Calculated properties

When monoclinic yttrium hafnium fluoride (YHfF7) (#4) is calculated with DFT-r2SCAN, the incompressibility is 54 GPa.
When hexagonal Ir-Cu compound IrCu (#194) is calculated with DFT-r2SCAN (remark: the magnetic order is undecided), the maximum on-site magnetic moment is 0.17 Bohr magnetons, the μ0M is 0.07 T, the abs(P(EF)) is 49 % and the ferromagnetic stabilization energy relative to the lowest competing magnetic order is 2 meV per magnetic atom.
We ran r²SCAN+rVV10 on the (001) face of orthorhombic CuHgTeBr (#51) and found that its surface energy per unit area is 0.28 J/m^2.
We ran DFT-HSE06 on cubic lutetium indium oxide (LuIn3O6) (#206) and found that its calculated E_gap is 3.18 eV.
We ran DFT-r2SCAN on Er5Pd2Cu2 (I4/mmm) (remark: 4f moments left out) and found that its net magnetization is 0.00 Bohr magnetons per atom.
We ran DFT-r2SCAN on MgS2O7 (P1) and found that its heat of formation is -1.78 eV atom⁻¹.
When rhombohedral Ag2SiTeO6 (#146) is calculated with r²SCAN+rVV10, the heat of formation is -1.39 eV atom⁻¹.
When monoclinic lithium strontium gallium nitride (LiSrGaN2) (#14) is calculated with DFT-HSE06, the calculated E_gap is 3.06 eV.
We ran r²SCAN+U on monoclinic Cs8Cr3TeO16 (#6) and found that its cell volume per atom is 21.9 Å3/atom.
When triclinic sodium molybdenum selenide (Na2Mo3Se4) (#2) is calculated with DFT-HSE06, the calculated E_gap is 1.79 eV.
We ran r²SCAN+rVV10 on rhombohedral scandium indium sulfide (Sc2In2S) (#166) and found that its incompressibility is 71 GPa.
We ran DFT-r2SCAN on tetragonal Pt-Zn-Al compound Pt4Zn11Al (#123) and found that its shear modulus is 64 GPa and its elastic modulus is 168 GPa.
When orthorhombic copper dioxide (CuO2) (#61) is calculated with r²SCAN+U+rVV10, the maximum on-site magnetic moment is 0.64 Bohr magnetons, the μ0M is 0.00 T and the ferromagnetic stabilization energy relative to the lowest competing magnetic order is -36 meV per magnetic atom.
We ran DFT-r2SCAN on Ba3Ga6O11(O2) (C2) and found that its calculated density is 5.04 g/cm^3 and its cohesive energy Ec is 5.02 eV atom⁻¹.
We ran DFT-r2SCAN on cubic iron platinum boride (Fe3PtB) (#221) and found that its calculated density is 10.41 g/cm^3, its signed distance to the hull of all other phases (positive above) is 325 meV/atom, its cohesive energy Ec is 5.13 eV atom⁻¹ and its density of states at the Fermi level is 0.68 per eV per atom.
When cubic gadolinium zirconate (Gd2Zr2O7) (#227) is calculated with DFT-HSE06, the calculated E_gap is 4.60 eV.
We ran DFT-r2SCAN on hexagonal Hf2BN (#187) and found that its shear modulus is 167 GPa and its elastic modulus is 403 GPa.
We ran DFT-r2SCAN on tetragonal scandium aluminum germanide (ScAl2Ge) (#139) and found that its shear modulus is 71 GPa and its elastic modulus is 169 GPa.
When orthorhombic terbium scandium bromide (TbScBr3) (#55) is calculated with DFT-HSE06 (remark: 4f levels left out), the calculated E_gap is 1.13 eV.
When a scandium atom occupying a hafnium lattice site in orthorhombic hafnium tin oxide (Hf3SnO7) (#29) is calculated with the study of a defect (r²SCAN+rVV10, against HSE06's band edges), the mid-gap defect formation energy in the most favourable chemical-potential limit is 0.22 eV.
We ran DFT-r2SCAN on the (10-10) surface of NiCu8Ge3 (P63) (no spin) and found that its surface energy per unit area is 1.24 J/m^2.
When monoclinic cobalt manganese oxide (Co3Mn4O14) (#5) is calculated with r²SCAN+U+rVV10, the cell volume per atom is 10.6 Å3/atom.
When the (10-13) face of hexagonal nickel gallium antimonide (Ni3GaSb) (#187) (no spin) is calculated with DFT-r2SCAN, the surface energy per unit area is 1.61 J/m^2.
Experiment gives Al4SiC4 (P63mc) a smallest direct gap of 3.2 eV (hexagonal wurtzite-type Al4SiC4, phase modulated spectroscopic ellipsometry). We ran evGW0 from r²SCAN on α-Al4SiC4 and found that its Eg^dir (evGW₀) is 3.01 eV.